Computed values

## tetragonal AgGa4AlSe8 in P-42m
DFT (LDA) results
remark: without LO-TO splitting
highest optical phonon frequency at Γ: 364 1/cm

## monoclinic K3LaBr6 in C2/m
MACE-MPA-0+D3(BJ) (machine-learned potential) results
average volume per atom: 39 Å³ per atom

## monoclinic Al4AsSbBi2 in P2/m
PET-MAD-S 1.6 (machine-learned potential) results
average volume per atom: 23 Å³ per atom

## trigonal LaAgCdSb2 in P3m1, at 3 gigapascals
WC results
calculated minimum direct energy gap: 0.611 eV

## orthorhombic Ba4AsBr4Cl in Immm
DFT-HSE06 results
mean separation ⟨d⟩ between chlorine and its 4 closest neighbors: 3.263 Å

## tetragonal V3Ge in P4/mmm
HISS results
average volume per atom: 13 Å³ per atom
experiment: V3Ge (Pm-3n): volume = 13.48 Å³/atom (diffraction)

## rhombohedral PtRh in R-3m
PET-OMAD-S (machine-learned potential) results
remark: without LO-TO splitting
highest optical phonon frequency at Γ: 225 1/cm

## BaHf2As2 in I4/mmm
PET-MAD-S 1.6 (machine-learned potential) results
wavenumber of the lowest-lying optical phonon at the Brillouin zone centre (negative if imaginary): 64.83 1/cm

## MgAl2Se4 in I-42m, +3% biaxial strain in the (001) plane, other dimensions held
DFT (LDA) results
static dielectric constant ε_0: 8

## rhombohedral NiPtO3 in R-3
DFT-r2SCAN results
maximum local spin moment: 1.622 Bohr magnetons

## Be2Sn2P3Sb in C2
PBEsol+D3(BJ) results
direction-averaged hole mass m_h (harmonic mean): 0.164 m_e

## hexagonal ZnNi2In in P63/mmc
DFT-r2SCAN results
intrinsic resistivity at 300 K: 8 μΩ·cm